DFT results

## moganite (SiO2), (001) facet, 3.4 Å film
PBEsol results
E_vac − E_CBM: 3.68 eV
experiment: SiO2 (phase not stated): electron affinity = 0.9 eV

## Sr2TiRuO6 [P4/mmm, no. 123]
PBE results
average DOS within approximately ±0.4 eV of the Fermi level: 0.375 states/eV per atom
spin polarisation of the electronic states near the Fermi level: -2.45 %
maximum site-projected spin moment: 0.134 μ_B

## rhombohedral LiNbO3 [R3c, no. 161]
PBEsol results
mean atomic volume: 10.5 Å3/atom
experiment: volume = 10.62 Å³/atom (diffraction)

## FeS [P4/nmm, no. 129], antimony dopant on a sulfur site, 6.25% Sb
LDA results
average DOS within approximately ±0.4 eV of the Fermi level: 0.666 states/eV per atom

## B2 ScAg(110) surface, 9.6 Å film
PBE+SOC results
calculated bandgap: 0.00 eV

## KYF4(11-20) surface [R-3m, no. 166], 7.9 Å film
PBEsol results
average distance from each atom to its closest neighbor: 2.236 angstrom
z_max − z_min of the slab's atomic positions: 6.346 angstrom
shortest interatomic contact: 2.107 angstrom

## ordered GaAs0.4Sb0.6(100) surface [Imm2, no. 44], 8.4 Å film
HSEsol results
E_vac − E_VBM: 5.11 eV

## Mg5Zn2O7 [C2/m, no. 12], neutral interstitial hydrogen, 42-atom cell, from the pure elements
PBE results
formation energy: 2.85 eV